DFT results

- intermetallic Ni5Pb (R32): SevenNet-0 (machine-learned potential) volume 13 Å^3/atom
- AlB3N4 (Pm): DD-PBE0 calculated minimum direct band gap 5.130 eV
- intermetallic Cu4Ni (C2/m): DFT (LDA) volume 11 Å^3/atom
- ReO3-type WO3, biaxial ε_∥ = +3.6%, (111) plane: SevenNet-l3i5 (machine-learned potential) lowest Γ-point phonon frequency excluding acoustic modes (imaginary reported as negative) -179.2 cm-1
- ordered MoSe1.25Te0.75 (P3m1): r2SCAN+rVV10+SOC volume 22 Å^3/atom
- NaLiTlSb (sodium lithium thallium antimonide) (R3m): DFT-PBEsol (remark: doubtful: it relaxed to a cell whose proportions differ from the given one's by over 8%) calculated E_gap 0.0 eV
- RuAlO4 (ruthenium aluminum oxide) (P2_1/c): hybrid DFT (HSE06) max. atomic spin moment m_s 0.619 Bohr magnetons
- B2 RhSc (Pm-3m): DFT-PBEsol lattice parameter along the a axis 3.187 Å, mass density 7.584 g/cm^3, mean nearest-neighbour distance 2.760 Å; vs expt.: a = 3.204 Å (CsCl type)
- AuPt2Sn (P4/mmm): hybrid DFT (HSE06) stiffness matrix element C13 164.6 GPa, stiffness matrix element C33 243.6 GPa, stiffness matrix element C44 23.37 GPa, ν_VRH 0.422, longitudinal sound velocity v_l (polycrystalline) 3.645 km/s, transverse sound velocity v_t of the polycrystalline aggregate 1.336 km/s
- CsRbK4Te2H2 (I4/mmm), -3% uniaxial strain along [110]: DFT (LDA) strain energy per atom 3.002 meV atom⁻¹, stress along the uniaxial loading direction (positive for tension) -1.059 GPa
- PdNiGe (palladium nickel germanide) (P4/nmm), biaxial ε_∥ = +0.75%, (110) plane: PET-OMAD-S (machine-learned potential) volume 13 Å^3/atom
- Cu2B2S3Se (C2): DFT-PBEsol (remark: without LO-TO splitting) ω_max(Γ) 649 cm-1
- MnRb2Cl4Br2 (I4/mmm): hybrid DFT (HSE06) formation energy from the elements -1.5 eV/atom
- HfAg2SeTe2 (Cmc2_1): DFT (r2SCAN) average electron effective mass 0.44 m0
- hexagonal Ge2Bi2Te5: rVV10 volume 33 Å^3/atom
- Sr4As2ClBr (P2/m), +1% biaxial strain in the (100) plane: DFT (r2SCAN) (remark: without LO-TO splitting) ω_max(Γ) 175 cm-1
- CuNi2AuN (copper nickel gold nitride) (P4/mmm): AM05 formation energy from the elements -0.1 eV/atom
- AlB2 (aluminum boride) (P6/mmm): DFT (LDA) average DOS within approximately ±0.4 eV of the Fermi level 0.123 states/eV per atom, Drude plasma energy ħω_p averaged over directions 9.061 eV, in-plane Drude plasma frequency 8.428 eV, intraband plasma frequency ω_p (E ∥ c) 10.21 eV, orientation-averaged ρλ product 8.977 10⁻¹⁶ Ω m², product of resistivity and electron mean free path in the ab plane 10.70 10⁻¹⁶ Ω m²
- MgLiVO4 (magnesium lithium vanadium oxide) (Cmcm), under an applied pressure of 5 GPa: hybrid DFT (HSE06) lattice parameter along the a axis 5.546 Å, lattice parameter b 8.457 Å, lattice parameter c 6.117 Å, mass density 3.385 g/cm^3, mean nearest-neighbour distance 1.768 Å, distance from vanadium to the closest atom in its first coordination shell 1.661 Å; vs expt.: MgLiVO4 (Cmcm): a = 5.628, b = 8.612, c = 6.238 Å (293 K, diffraction, on the paper's own axes)
- intermetallic YTaAl (P4/nmm): DFT (r2SCAN) mass density 7.268 g/cm^3, mean nearest-neighbour distance 2.878 Å, lattice parameter along the a axis 4.091 Å, lattice parameter c 8.103 Å, mean bond length between the Ta site and its 8 nearest neighbours 2.853 Å
- intermetallic Ni3In (P6_3/mmc), (11-20) biaxial strain, ε_∥ = +4.5%, ε_⊥ = 0: AM05 calculated E_gap 0.0 eV; vs expt.: unstrained Ni3In (P63/mmc): band gap 0 eV (a metal, no gap)
- CaCd2ZnTe4 (calcium cadmium zinc telluride) (R3m): DFT-PBEsol volume 34 Å^3/atom
- intermetallic MoCu2Ni (P4/mmm), at the lattice parameters of MoRu2Ni: hybrid DFT (HSE06) (remark: without LO-TO splitting) ω_max(Γ) 250 cm-1
- SnCu2MgTe3Se (Cm): SevenNet-0 (machine-learned potential) volume 29 Å^3/atom